DFT results

Sr3Pt2O7 (C2/m) by MACE-MPA-0 (machine-learned potential) → formation energy -1.78 eV/atom
HgCd4Te5 (I-4), on the lattice of HgZn4Te5 by vdW-DF-cx → directional harmonic mean hole mass ⟨1/m_h*⟩⁻¹ 0.137 m0
β-tin nitride, -2% (0001) biaxial strain by PBE → cell volume per atom 16.7 Å³ per atom
Ti2NiZn (P4/mmm) by r2SCAN → density of states within about 0.2 eV of the Fermi energy 1.159 states/eV per atom, avg. Fermi velocity v_F 2.204 10⁵ m/s
2H-silicon carbide (P63mc), -1.5% (0001) biaxial strain by rSCAN → lowest q = 0 optical phonon frequency ν_opt (minus sign if imaginary) 271.4 cm^-1
K2Na2OI2 (I4/mmm), +2.4% (001) biaxial strain by optB88-vdW → calculated direct gap E_g,dir 1.462 eV
Fe2CoPt2 (I4mm) by PET-OMat-S (machine-learned potential) → cell volume per atom 13.3 Å³ per atom
TaNbN2 (P-6), ε_[0001] = +3%, uniaxial by PBEsol → mean lateral strain ε_lat -0.677 %
fluorite-type cobalt disilicide, -1.5% (001) biaxial strain by WC → density of states within about 0.2 eV of the Fermi energy 0.338 states/eV per atom, avg. Fermi velocity v_F 7.523 10⁵ m/s
Co3PdMn2 (P3m1) by PBE (remark: doubtful: the cell isn't fully relaxed) → density of states within about 0.2 eV of the Fermi energy 1.259 states/eV per atom, spin polarisation near the Fermi level -39.19 %, highest spin magnetic moment among all atomic sites 1.784 Bohr magnetons
Co2PtNiSi4 (Pm), ε_[010] = +2.4%, uniaxial by r2SCAN → cell length a 5.110 Å, lattice constant b 3.416 Å, lattice constant c 5.778 Å, density ρ 7.968 g/cm3, mean nearest-neighbour distance 2.281 Å, min. Ni–1NN distance 2.325 Å
SiGe (Cm), ε_[100] = +1.5%, uniaxial by GFN1-xTB (tight binding) → cell volume per atom 24.9 Å³ per atom
BaLaVO4 (I4mm) by PBE+U → cell volume per atom 14.8 Å³ per atom
Pt3NiGeSi3 (Pm), ε_[100] = +1%, uniaxial by MACE-MPA-0 (machine-learned potential) → E_strained − E_unstrained 0.712 meV/atom, tension-positive uniaxial stress 1.495 GPa
Pd3Cd3Sb2 (Pm) by PBEsol → cell volume per atom 19.2 Å³ per atom
Mo5CrN6 (C2/m), -2% (001) biaxial strain by SevenNet-0 (machine-learned potential) → cell volume per atom 9.7 Å³ per atom
calcium titanate (P4mm) by r2SCAN+D3(BJ)-ATM → formation energy -3.43 eV/atom [experiment: CaTiO3 (perovskite, Pnma): formation enthalpy -1658.5 kJ/mol (298 K)]
α-cristobalite GeO2 (P41212) by PBE → cell volume per atom 15.8 Å³ per atom [experiment: GeO2 (P42/mnm): volume 9.26 Å³/atom (diffraction)]
Li6O2ClI (P4/mmm) by MACE-MPA-0 (machine-learned potential) → cell volume per atom 13.4 Å³ per atom
In2PSb (P-4m2) by LDA → lowest q = 0 optical phonon frequency ν_opt (minus sign if imaginary) 48.37 cm^-1
Ti3GeO8 (Cmmm) by PBE → cell length a 6.508 Å, lattice constant b 6.519 Å, lattice constant c 5.916 Å, density ρ 4.555 g/cm3, mean nearest-neighbour distance 1.939 Å, min. Ge–1NN distance 1.914 Å
Ge4C (C2/m) by PBEsol → density ρ 5.567 g/cm3, mean nearest-neighbour distance 2.106 Å, cell length a 12.37 Å, lattice constant b 3.693 Å, lattice constant c 9.055 Å, conventional unit cell angle β 119.2 degrees
Ru5Pt3 (Pmm2), ε_[100] = +1%, uniaxial by PBE → longest Pt bond length in the first coordination shell 2.878 Å, mean lateral strain ε_lat -0.288 %
Pb2HfTiO6 (P4mm) by revPBE (remark: doubtful: it includes the strain energy of another functional's geometry) → energy relative to the Pmm2 phase -5.54 meV/atom
antifluorite lithium selenide (Fm-3m) by GW (G0W0 from PBEsol) → calculated direct gap E_g,dir 4.935 eV
Ge2SnTiO6 (P4/mmm) by PBEsol → calculated direct gap E_g,dir 1.926 eV
In4PAsSb2 (R3m), +1% (0001) biaxial strain by PBEsol → cell volume per atom 31.1 Å³ per atom
MgCdZn2S4 (P3m1) by PBEsol+D3(BJ) → directional harmonic mean hole mass ⟨1/m_h*⟩⁻¹ 0.502 m0
HfZrN (Cmmm), (100)-plane biaxial strain: -3.6%, cell clamped out of plane by PBE → mean nearest-neighbour distance 2.198 Å, min. Zr–1NN distance 2.187 Å, longest Zr bond length in the first coordination shell 2.191 Å
TaNbS3Se (P3m1), (0001)-plane biaxial strain: +1.6%, cell clamped out of plane by LDA (VWN) → calculated energy gap 0.00 eV
SrBaF4 (P4/mmm) by PET-MAD-S 1.6 (machine-learned potential) → Voigt–Reuss–Hill shear modulus 32.23 GPa, Hill-averaged Young's modulus 83.10 GPa, elastic constant C11 106.3 GPa, elastic constant C12 42.07 GPa, elastic constant C13 45.28 GPa, elastic constant C33 114.1 GPa
Ge2InSbTe5 (R3m), lattice fixed to that of Ge2BiSbTe5 by rev-vdW-DF2 → density of states within about 0.2 eV of the Fermi energy 0.263 states/eV per atom